{"formula": "FeBeSi", "sg": "I4mm, no. 107", "case": "keeping the BeOsSi lattice", "xc": "r2SCAN0", "calculated min. direct gap [eV]": 2.834}
{"formula": "CH₇N₇O₄", "sg": "Pc, no. 7", "xc": "HISS", "calculated min. direct gap [eV]": 4.595}
{"formula": "H₈NC₃Cl", "sg": "P2₁/c, no. 14", "case": "uniaxially strained by -1.2% along [010]", "xc": "vdW-DF3-opt2", "calculated min. direct gap [eV]": 5.456}
{"formula": "CoRb₃H₆", "sg": "Fm3̄m, no. 225", "xc": "WC", "calculated min. direct gap [eV]": 1.832}
{"formula": "2H-MoTe₂", "sg": "P6₃/mmc, no. 194", "xc": "HSE06", "calculated min. direct gap [eV]": 1.443, "lab value": "smallest direct gap 1.06 eV (spectroscopic ellipsometry)"}
{"formula": "delafossite CuScO2", "sg": "R-3m", "xc": "evGW@r2SCAN", "calculated min. direct gap [eV]": 4.231, "lab value": "optical gap 3.88 eV (3-layer polytype, powder, UV-vis absorption spectra)"}
{"formula": "TaBiBa₂O₆", "sg": "R3̄, no. 148", "case": "uniaxially strained by -0.8% along [112̄0]", "xc": "HSE06@PBE", "remark": "doubtful: the cells may differ in a second way, such as a distortion that only some of them made, so their differences needn't come from the stated change", "calculated min. direct gap [eV]": 3.630, "lab value": "TaBiBa2O6 (R-3): band gap 3.2 eV (film, 40 nm, optical absorption)"}
{"formula": "GaInS₃", "sg": "Cmc2₁, no. 36", "case": "uniaxially strained by -1% along [001]", "xc": "GLLB-SC", "calculated min. direct gap [eV]": 3.428, "lab value": "unstrained GaInS3 (P61): band gap 2.73 eV (imaging spectroscopic ellipsometry)"}
{"formula": "α-Bi2O3", "sg": "P21/c", "case": "-2% uniaxial strain along [100]", "xc": "HSE06", "calculated min. direct gap [eV]": 3.554, "lab value": "unstrained Bi2O3 (β, tetragonal, P-421c): band gap 2.58 eV"}
{"formula": "double perovskite TaAlSr₂O₆", "case": "uniaxially strained by -2% along [110]", "xc": "HSE06", "calculated min. direct gap [eV]": 4.683, "median energy of optical transitions [eV]": 10.74}
{"formula": "tetragonal Zn₃P₂", "case": "(001) biaxial strain, ε = -3%", "xc": "revPBE0", "calculated min. direct gap [eV]": 1.692, "lab value": "unstrained Zn3P2 (P42/nmc): band gap 1.5 eV (300 K, direct)"}
{"formula": "RaSb₂O₆", "sg": "P3̄1m, no. 162", "case": "(0001) biaxial strain, ε = +1.5%", "xc": "r2SCAN", "calculated min. direct gap [eV]": 3.317}
{"formula": "InSb₃S₂Te₄", "sg": "Pm, no. 6", "xc": "r2SCAN+rVV10", "calculated min. direct gap [eV]": 0.770}
{"formula": "AgLiB₂S₄", "sg": "I4̄, no. 82", "case": "strained +2.25% in shear between [110] and [001]", "xc": "BLYP", "calculated min. direct gap [eV]": 2.697}
{"formula": "C₁₀H₁₀F₂CdN₆O₂", "sg": "P1̄, no. 2", "xc": "HSE06+D3(BJ)", "calculated min. direct gap [eV]": 4.309}
{"formula": "Mg3Sn2ZnO6", "sg": "P4mm", "case": "at 3 GPa", "xc": "r2SCAN+D3(BJ)", "calculated min. direct gap [eV]": 1.981}